Crystal, Space group, System, Method, Remark, Result, lab value
TiNiSi, F-43m, compare: structure, RPBE, -, RPBE equilibrium volume 14.77 Å^3/atom; energy of formation E_f at the RPBE level -0.736 eV/atom, TiNiSi (Pnma): volume = 13.19 Å³/atom (diffraction)
CrBO3 (chromium(III) borate), Pnma, compare: structure, RPBE, -, RPBE equilibrium volume 9.40 Å^3/atom; energy of formation E_f at the RPBE level -1.982 eV/atom; largest atomic magnetic moment calculated with the RPBE functional 2.41 μ_B, CrBO3 (R-3c): volume = 8.59 Å³/atom (diffraction)
Li4ZnF6, C2, compare: mixture, RPBE, -, RPBE equilibrium volume 10.60 Å^3/atom; energy of formation E_f at the RPBE level -2.657 eV/atom, -
Sr4GeO6, R-3c, compare: mixture, RPBE, -, RPBE equilibrium volume 15.50 Å^3/atom; energy of formation E_f at the RPBE level -2.300 eV/atom, -
RbScSiO4, I-4, compare: mixture, RPBE, -, RPBE equilibrium volume 20.36 Å^3/atom; energy of formation E_f at the RPBE level -2.762 eV/atom, -
BaF2, P4/nmm, compare: structure, RPBE, -, RPBE equilibrium volume 20.18 Å^3/atom; energy of formation E_f at the RPBE level -3.709 eV/atom, "BaF2 (Fm-3m): volume = 19.86 Å³/atom (diffraction), formation enthalpy = -1207.1 kJ/mol (298 K)"
MgZnTi2O6, R3, compare: mixture, RPBE, -, RPBE equilibrium volume 10.90 Å^3/atom; energy of formation E_f at the RPBE level -2.500 eV/atom, -
YAc3Te6, R-3c, compare: mixture, RPBE, -, RPBE equilibrium volume 37.36 Å^3/atom; energy of formation E_f at the RPBE level -1.514 eV/atom, -
Sr5Sm2O8, P-3m1, compare: mixture, RPBE, 4f levels left out, RPBE equilibrium volume 19.44 Å^3/atom; energy of formation E_f at the RPBE level -2.717 eV/atom, -
full-Heusler YPd2Bi, -, compare: mixture, RPBE, -, RPBE equilibrium volume 21.59 Å^3/atom; energy of formation E_f at the RPBE level -0.727 eV/atom, -
ZrPtSi, Pnma, compare: mixture, RPBE, -, RPBE equilibrium volume 16.82 Å^3/atom; energy of formation E_f at the RPBE level -1.145 eV/atom, "volume = 16.17 Å³/atom (295 K, diffraction)"
Ba2(BO3)(NO3), Pmmn, compare: mixture, RPBE, -, RPBE equilibrium volume 15.89 Å^3/atom; energy of formation E_f at the RPBE level -1.815 eV/atom, -
NaCu3O4, Pm-3n, compare: mixture, RPBE, -, RPBE equilibrium volume 10.69 Å^3/atom; energy of formation E_f at the RPBE level -0.616 eV/atom; largest atomic magnetic moment calculated with the RPBE functional 0.00 μ_B, -
KAgS, P63/mmc, compare: structure, RPBE, -, RPBE equilibrium volume 27.73 Å^3/atom; energy of formation E_f at the RPBE level -0.641 eV/atom, -
Ti7Ni16Si6, Fm-3m, compare: mixture, RPBE, -, RPBE equilibrium volume 12.59 Å^3/atom; energy of formation E_f at the RPBE level -0.620 eV/atom, -
rock-salt indium(III) nitride, Fm-3m, compare: structure, RPBE, -, RPBE equilibrium volume 13.34 Å^3/atom; energy of formation E_f at the RPBE level 0.484 eV/atom, "InN (P63mc): volume = 15.39 Å³/atom (diffraction); InN (wurtzite, P63mc): formation enthalpy = -19.3 kJ/mol, or -0.1 eV/atom"